Calculated properties

compound & symmetry & case & theory & remark & result & expt. \\
\hline
FeCo & - & film with its surfaces parallel to the (110) planes, ~8 Å thick, outermost Co replaced by Ni & DFT-PBE & - & work function 4.7 eV & - \\
SrPbTi2O6 & Pmm2 & neutral v_{Ti} defect, 30-site supercell & DFT-PBE & doubtful: the moment doesn't fit the electron count, so bands are partly filled on this k-mesh & net spin moment of the cell 1.334 μB; largest spin moment on one atom 0.453 μB & - \\
IrGe(001) surface & Pnma & 9.4 Å slab & DFT-PBEsol & - & surface energy 1.7 J/m2 & - \\
trigonal Te & P3121 & (0001) surface, 9.9 Å film & DFT-PBE & doubtful & mean distance to the nearest neighbour 2.832 Å; shortest distance between two atoms 2.754 Å & - \\
InGaZnO4 & R3m & Hg substituting for Ga, 1 in 4 & r²SCAN0 & - & calculated gap between filled and empty levels 1.994 eV; largest spin moment on one atom 0.321 μB & - \\
MgIn2TiN4(11-20) surface & P-6m2 & 7.0 Å slab & DFT-PBEsol & - & mean distance to the nearest neighbour 2.008 Å; distance between the film's outermost nuclei 5.959 Å; shortest distance between two atoms 1.796 Å & - \\
Be4La2YScO10 & P1 & - & HSEsol & doubtful: it includes the strain energy of another functional's geometry & energy of mixing from Be2LaYO5 and Be2LaScO5 in the Cc structure 9.989 meV/atom & - \\
zircon-type yttrium orthovanadate & - & - & PW91 & - & volume 14 Å³/atom & volume 13.28 Å³/atom (diffraction) \\
zincblende boron phosphide(110) surface & - & 6.4 Å slab & revPBE & - & calculated smallest direct gap 1.623 eV & BP (F-43m): smallest direct gap 4.25 eV (film, photo- and electroreflectance) \\
In2GaSb3 & Imm2 & - & PET-OMat-S (machine-learned potential) & - & lowest optical phonon at the zone centre (negative if imaginary) 35.54 cm⁻¹ & - \\
TaNbAsP & Imm2 & (010) surface, 3.4 Å film & DFT-PBE & - & ionization potential 4.8 eV & - \\
zinc telluride(110) surface & F-43m & 17.5 Å slab & HSE06@PBE & - & calculated smallest direct gap 2.198 eV & bulk ZnTe (cubic, F-43m): band gap 2.28 eV (300 K, direct) \\
Cs2TiGe3O9 & P63/m & neutral O vacancy (next to 2 Ge), 30-atom cell & DFT-PBE & - & mean outward shift of the defect site's first shell of neighbours -0.222 Å; largest shift of a host atom 0.281 Å & - \\
Hf3ZrSn4S16 & P2/m & - & DFT (r2SCAN) & - & hole mass (harmonic mean over directions) 0.738 m_e; energy of mixing from ZrSnS4 and HfSnS4 in the Imma structure 0.128 meV/atom & - \\
AuGa2 & Fm-3m & (111) surface, 7.0 Å film & DFT-PBEsol & - & mean distance to the nearest neighbour 2.608 Å; distance between the film's outermost nuclei 5.029 Å; shortest distance between two atoms 2.592 Å & - \\
W3MoS6Se2 & P3m1 & neutral Mo-on-W antisite (site 1 of 3), 36-atom cell & PBE+D3(BJ) & - & mean outward shift of the defect site's first shell of neighbours -0.001 Å; largest shift of a host atom 0.005 Å & - \\
NbWTe4 & P-6m2 & neutral v_{Te} defect (next to 3 Nb), 24-site supercell & rev-vdW-DF2 & - & mean outward shift of the defect site's first shell of neighbours 0.260 Å; largest shift of a host atom 0.433 Å & - \\
TaSiC2(11-20) surface & R3m & 6.4 Å slab & DFT-PBEsol & - & ionization potential 4.3 eV & - \\
InAlAs2 & R3m & Sn_{As} defect (next to 1 Al and 3 In), dopant: Sn, 25% & DFT (r2SCAN) & doubtful & net spin moment of the cell 0.306 μB; largest spin moment on one atom 0.119 μB & - \\
CdZnSe2 & Cm & (010) surface, 10.3 Å film & DFT-PBEsol & - & ionization potential 5.7 eV & - \\
Na2Ga2Si3GeO12 & P1 & - & DFT-PBEsol & - & volume 11 Å³/atom & - \\
GeSiC2 & P3m1 & neutral Si_{i} defect, 36-atom supercell, referenced to the pure elements & DFT-PBEsol & - & formation energy 9.4 eV & - \\
AlInB2N4 & Cm & - & SCAN & - & hole mass (harmonic mean over directions) 0.968 m_e & - \\
VZn3 & Pm-3m & In_{Zn} defect, on 1 of 24 sublattice sites & DFT (r2SCAN) & - & density of states within about 0.4 eV of the Fermi level 0.461 states/eV per atom & - \\